Calculations on MnPt₂Al [Cmmm] (ε_biax = +2% in the (010) plane) with r2SCAN (remark: not the ground state) yield a mean atomic volume of 14.8 Å³/atom. With r2SCAN, we obtain for LaNiCuSi2 [P4/nmm] (+0.5% biaxial strain in the (001) plane) a mean atomic volume of 16.6 Å³/atom. With PBEsol, we obtain for Ca₂CN₂H₂ [P3̄m1] a mean atomic volume of 13.7 Å³/atom. With rev-vdW-DF2, we obtain for HgN₆ [P2₁/c] (ε_biax = +1.5% in the (100) plane) a mean atomic volume of 17.0 Å³/atom. With PET-OMat-S (machine-learned potential), we obtain for Mg2RuH6 [Fm-3m] (at 12 GPa) a mean atomic volume of 7.1 Å³/atom. With r2SCAN+rVV10, we obtain for NaIn₄I₅ [R3̄m] (ε_biax = +3.6% in the (0001) plane) a mean atomic volume of 39.9 Å³/atom. Calculations on MgSnP₂O₈ [C2/m] with MACE-MPA-0+D3(BJ) (machine-learned potential) yield a mean atomic volume of 11.5 Å³/atom. Calculations on Pd₅Cu [Cmmm] (ε_biax = +0.75% in the (001) plane) with r2SCAN yield a mean atomic volume of 14.5 Å³/atom. Calculations on Ir₈Ga [I4/mmm] with r2SCAN yield a mean atomic volume of 14.3 Å³/atom. With HSE06, we obtain for NaZn₄As₃ [P4/mmm] a mean atomic volume of 21.1 Å³/atom. As measured, NaZn4As3 (R-3m) has a volume of 20.61 Å³/atom (200 K, diffraction). With r2SCAN+rVV10, we obtain for C₄Cl₄S₃ [P1̄] a mean atomic volume of 20.4 Å³/atom. Measurements on C4Cl4S3 (P-1) find a volume of 21.18 Å³/atom (180 K, diffraction). Calculations on CsAlTe2 [Immm] (at 6 GPa) with r2SCAN yield a mean atomic volume of 32.6 Å³/atom.